Crystal & Space group & System & Theory & Remark & Result & expt. \\
\hline
MoPt5Cu4 & No. 123 & - & EAM (force field) & - & average volume per atom 13 Å^3/atom & - \\
La3PdPtGe4 & No. 8 & - & PET-MAD-S 1.6 (machine-learned potential) & - & transverse sound velocity vt of the polycrystalline aggregate 2.127 km/s; ΘD (elastic) 248.4 K & - \\
ordered CdSiP0.5As1.5 & No. 5 & - & DFT-PBEsol & - & harmonic mean of the directional hole effective masses 0.147 m₀; GH 34.46 GPa; Young's modulus E in the Hill approximation 89.07 GPa; Poisson's ratio (Hill) 0.292; longitudinal sound speed in the polycrystalline material 4.919 km/s; transverse sound velocity vt of the polycrystalline aggregate 2.665 km/s & - \\
ordered Zr0.8Ti0.2C & No. 139 & (001) slab, 11.5 Å film & hybrid DFT (HSE06) & doubtful: it includes the strain energy of another functional's geometry & surface energy γ 1.7 J/m^2 & - \\
Cu2HgSiSTe3 & No. 8 & In-on-Hg substitution, 1 in 4 & DFT (LDA) & - & calculated E_LUMO − E_HOMO 0.000 eV & - \\
Ti12InSn3 & No. 47 & neutral Ti vacancy (site 4 of 5), 32-atom cell & hybrid DFT (HSE06) & - & D(E) averaged from about 0.4 eV below to about 0.4 eV above EF 1.027 states/eV per atom & - \\
Zn2Sn2SiGeO10 & C2 & - & DFT (r2SCAN) & - & average distance from Ge to its 4 nearest neighbors 1.756 Å; average distance from Si to its 4 nearest neighbors 1.644 Å & - \\
Y21Se12Cl2 & No. 1 & close pair & SevenNet-l3i5 (machine-learned potential) & - & energy change ΔE on forming the pair from isolated defects -0.016 eV & - \\
lithium niobate-type magnesium metatitanate & - & vanadium-on-Ti substitution, 1 in 8 & B3PW91 & doubtful & calculated largest energy gap near the Fermi level 2.699 eV & undoped MgTiO3 (R-3): band gap 3.7 eV (298 K) \\
IrCo3Ni & No. 160 & (11-20) slab, 7.7 Å film & DFT-PBEsol & - & D(E) averaged from about 0.2 eV below to about 0.2 eV above EF 1.293 states/eV per atom; spin polarisation in the vicinity of the Fermi level -41.54 %; maximum site-projected spin moment 1.925 Bohr magnetons & - \\
LaAg3Al2 & No. 191 & Pb-on-Al substitution, 1 in 12 & DFT (r2SCAN) & - & substitutional energy 0.9 eV & - \\
TlCoBiCl6 & No. 149 & - & DFT (r2SCAN) & doubtful & harmonic mean of the directional hole effective masses 3.120 m₀ & - \\
CoV & No. 221 & (110) slab, 10.1 Å film & DFT-PBEsol & - & work function φ 4.6 eV & - \\
Pd3Cu13 & No. 38 & neutral Pd vacancy (next to 11 Cu and 1 Pd), 32-atom cell & r2SCAN+rVV10 & - & D(E) averaged from about 0.4 eV below to about 0.4 eV above EF 0.299 states/eV per atom & - \\
ScMnPt2 & No. 139 & (100) slab, 6.1 Å film & hybrid DFT (HSE06) & doubtful: it includes the strain energy of another functional's geometry & surface energy γ 1.6 J/m^2 & - \\
MgAl2Se4 & R-3m & sheet, 1 layer & DFT (LDA) & - & ΔHf -0.9 eV per atom & - \\
yttrium(III) oxide (Y2O3) & - & film, in (001) orientation,, about 13 Å thick & DFT (r2SCAN) & - & ionization energy 4.2 eV & - \\
beta-technetium trichloride & - & ultrathin sheet, 3 layers & r2SCAN+D3(BJ) & - & cleavage energy 0.3 J/m^2 & - \\
Fe2RhPd & No. 123 & Au-on-Pd substitution, 1 in 8 & DFT-PBEsol & - & cell length a 2.700 Å; unit cell dimension c 7.111 Å; average distance from the dopant site to its 12 nearest neighbors 2.690 Å; volumetric strain based on volume per atom 0.534 % & - \\
Li2PtF6 & P42/mnm & (100) surface, 9.3 Å film & DFT-PBEsol & - & ionization energy 7.9 eV & - \\
WRuNi2 & No. 123 & neutral W vacancy, 32-atom cell & DFT-PBEsol & - & D(E) averaged from about 0.4 eV below to about 0.4 eV above EF 0.888 states/eV per atom & - \\
ScAuOSe & No. 4 & neutral O vacancy (site 1 of 2), 32-atom cell & hybrid DFT (HSE06) & doubtful & calculated largest energy gap near the Fermi level 1.163 eV & - \\
NaLi2BiBr6 & No. 146 & neutral native Bi interstitial, 40-atom cell, from the pure elements & vdW-DF3-opt1 & doubtful: it includes the strain energy of another functional's geometry & ΔEf 2.1 eV & - \\
strontium tungstate (SrWO4) & No. 36 & (010) slab, 14.5 Å film & PET-OMat-S (machine-learned potential) & - & surface energy γ 0.3 J/m^2 & - \\
ordered Hf0.5Zr0.5V2 & No. 216 & neutral Hf vacancy, 24-atom cell & HSEsol & - & D(E) averaged from about 0.4 eV below to about 0.4 eV above EF 0.935 states/eV per atom & - \\
PtPdAgB & No. 160 & neutral Pt vacancy, 28-atom cell, from the pure elements & mBEEF & doubtful: it includes the strain energy of another functional's geometry & ΔEf 1.3 eV & - \\
rutile ruthenium oxide & - & Pd-on-Ru substitution, 1 in 8 & vdW-DF2 & doubtful: it includes the strain energy of another functional's geometry & substitutional energy 2.0 eV & - \\
cerium niobate (CeNbO4) & No. 15 & - & DFT-PBEsol & - & cell length a 7.034 Å; cell length b 11.19 Å; unit cell dimension c 5.111 Å & a = 7.261, b = 11.403, c = 5.162 Å (single crystal, 100 K, single-crystal X-ray diffraction, on the paper's own axes) \\
Li2TiTeO6 & No. 146 & Zr-on-Ti substitution, 1 in 4 & hybrid DFT (HSE06) & - & calculated largest energy gap near the Fermi level 4.055 eV; calculated E_LUMO − E_HOMO 4.055 eV & undoped Li2TiTeO6 (Pnn2): band gap 3.67 eV \\
CsK2HSe2O8 & No. 8 & - & DFT (r2SCAN) & doubtful & harmonic mean of the directional hole effective masses 4.241 m₀ & - \\
MgZn2Se2Te & No. 156 & neutral Te antisite on the Se site (site 3 of 4), 48-atom cell, from the pure elements & DFT (r2SCAN) & - & ΔEf 1.0 eV & - \\
CaHfV2O8 & I-4m2 & - & DFT-PBEsol & - & calculated smallest direct gap 2.531 eV & - \\